Simulation summary

| Formula | Symmetry | System | experiment | Theory | Remark | Result |
|---|---|---|---|---|---|---|
| GaN | - | (10$\bar{1}$0)-cut slab, about 11 Å thick, with Al for the outermost Ga | - | vdW-DF-cx | - | ionization energy 5.44 eV |
| low quartz (SiO$_{2}$) | - | - | volume 12.56 Å³/atom (diffraction) | DFT-LDA | - | volume 11.4 Å³/atom |
| TiTa$_{2}$NbC$_{4}$ | No. 160 | point defect Mg$_{Ti}$, 1 in 4 | - | GGA-PBE | - | density of states within about 0.4 eV of the Fermi level 0.310 states/eV per atom |
| ScTiN2 | Pmmn | (010) surface, 6.6 Å film | - | GGA-PBE | - | mean distance to the nearest neighbour 2.120 Å; distance between the film's outermost nuclei 4.458 Å; shortest distance between two atoms 2.003 Å |
| HfGe$_{2}$(001) slab | No. 63 | 7.5 Å film | - | r²SCAN | - | mean distance to the nearest neighbour 2.615 Å; distance between the film's outermost nuclei 5.835 Å; shortest distance between two atoms 2.503 Å |
| HfZr3O8 | P1 | - | - | TPSS | doubtful: it includes the strain energy of another functional's geometry | energy of formation -3.54 eV/atom |
| ilmenite MgSnO$_{3}$(0001) slab | - | 18.8 Å film | - | PBE+D3(BJ) | doubtful: it includes the strain energy of another functional's geometry | surface energy 1.23 J/m2 |
| luzonite-type AlGa$_{3}$As$_{4}$ | - | - | Ga0.75Al0.25As (alloy, F-43m): band gap 1.81 eV (film, 300 K, direct, reflectivity) | HSE06@PBE | - | calculated widest gap near the Fermi level 1.467 eV; calculated gap between filled and empty levels 1.467 eV |